First-principles data

compound; space group; system; observed; method; remark; highest zone-center phonon [cm-1]
CdSnS₂; #12; (001) biaxial strain, ε = +1.2%; -; CHGNet 0.3.0 (machine-learned potential); without LO-TO splitting; 191
wurtzite InP; -; -; InP (zinc blende, F-43m): highest zone-centre phonon = 302 cm⁻¹ (confocal micro-Raman); GFN1-xTB (tight binding); without LO-TO splitting; 336
ordered GaP₀.₂As₀.₆Sb₀.₂; #160; +2.25% strain applied along the [112̄0] axis; -; DFT-PBEsol; without LO-TO splitting; 346
Ba₃AsCl₃; #221; -; -; N12; without LO-TO splitting; 148
2H-WTe₂; -; -1% strain applied along the [0001] axis; -; r2SCAN+rVV10; without LO-TO splitting; 246
NiIr₇; #225; -; -; DFT-PBEsol; without LO-TO splitting; 218
Cu₂AlBSe₄; #82; -; -; DFT-PBEsol; without LO-TO splitting; 548
LaPtGe₂As; #107; -; -; DFT-PBEsol; without LO-TO splitting; 226